{"compound": "rhombohedral AlVO3", "space_group": "R-3", "method": "r²SCAN+U", "volume [Å³ per atom]": 9.3}
{"compound": "trigonal Ni6Sc2O9", "space_group": "P-31m", "method": "HSE06", "volume [Å³ per atom]": 10.0}
{"compound": "Li8HfO6", "space_group": "R-3", "method": "r²SCAN", "volume [Å³ per atom]": 8.8}
{"compound": "Er2SiO5", "space_group": "C2/c", "method": "r²SCAN", "volume [Å³ per atom]": 12.2, "expt.": "Er2SiO5 (P21/c): volume = 12.28 Å³/atom (diffraction)"}
{"compound": "tetragonal Mo8Re4PdSb2", "space_group": "I4/mmm", "method": "r²SCAN", "volume [Å³ per atom]": 16.4}
{"compound": "Sc7O6N2", "space_group": "Cmcm", "method": "r²SCAN", "volume [Å³ per atom]": 11.1}
{"compound": "orthorhombic CsYSiS4", "space_group": "P212121", "method": "r²SCAN", "volume [Å³ per atom]": 27.3}
{"compound": "tetragonal Cs2Rh2Cu4P5", "space_group": "I4/mmm", "method": "r²SCAN", "volume [Å³ per atom]": 20.2}
{"compound": "monoclinic Cd31CmSbTe23S8", "space_group": "Cm", "method": "r²SCAN+rVV10", "volume [Å³ per atom]": 32.1}
{"compound": "orthorhombic TlBaI3", "space_group": "Pnma", "method": "r²SCAN", "volume [Å³ per atom]": 45.0}
{"compound": "tetragonal LiCr4N5", "space_group": "I4/m", "method": "r²SCAN", "volume [Å³ per atom]": 8.6}
{"compound": "monoclinic SiOTe", "space_group": "P21/c", "method": "r²SCAN+rVV10", "volume [Å³ per atom]": 25.0}
{"compound": "monoclinic Ta2SiTe4", "space_group": "P21/c", "method": "r²SCAN+rVV10", "volume [Å³ per atom]": 26.1}
{"compound": "monoclinic Ca3BiI3", "space_group": "P21/m", "method": "r²SCAN+rVV10", "volume [Å³ per atom]": 37.6}
{"compound": "monazite-type SrSeO4", "method": "r²SCAN", "volume [Å³ per atom]": 14.6, "expt.": "volume = 14.52 Å³/atom (diffraction)"}
{"compound": "rhombohedral HfCl2", "space_group": "R3m", "method": "r²SCAN+rVV10", "volume [Å³ per atom]": 20.7}
{"compound": "YPd2In", "space_group": "I4/mmm", "method": "r²SCAN", "volume [Å³ per atom]": 19.3}
{"compound": "hexagonal KYPt4", "space_group": "P6/mmm", "method": "r²SCAN", "volume [Å³ per atom]": 23.4}
{"compound": "monoclinic In2Ge2O7", "method": "r²SCAN", "volume [Å³ per atom]": 13.0, "expt.": "volume = 12.73 Å³/atom (300 K, diffraction)"}
{"compound": "cubic Co2VSi", "space_group": "Fm-3m", "method": "r²SCAN", "volume [Å³ per atom]": 11.2}
{"compound": "orthorhombic Fe3Pt2Ga", "space_group": "Immm", "method": "r²SCAN", "volume [Å³ per atom]": 13.6}
{"compound": "tetragonal LiTlCd2Se4", "space_group": "I-42m", "method": "r²SCAN+rVV10", "volume [Å³ per atom]": 27.6}
{"compound": "monoclinic Co3AsO8", "space_group": "C2/m", "method": "r²SCAN+U", "volume [Å³ per atom]": 10.3}
{"compound": "Y2Co3Al9", "space_group": "Cmcm", "method": "r²SCAN", "volume [Å³ per atom]": 15.5, "expt.": "volume = 15.83 Å³/atom (diffraction)"}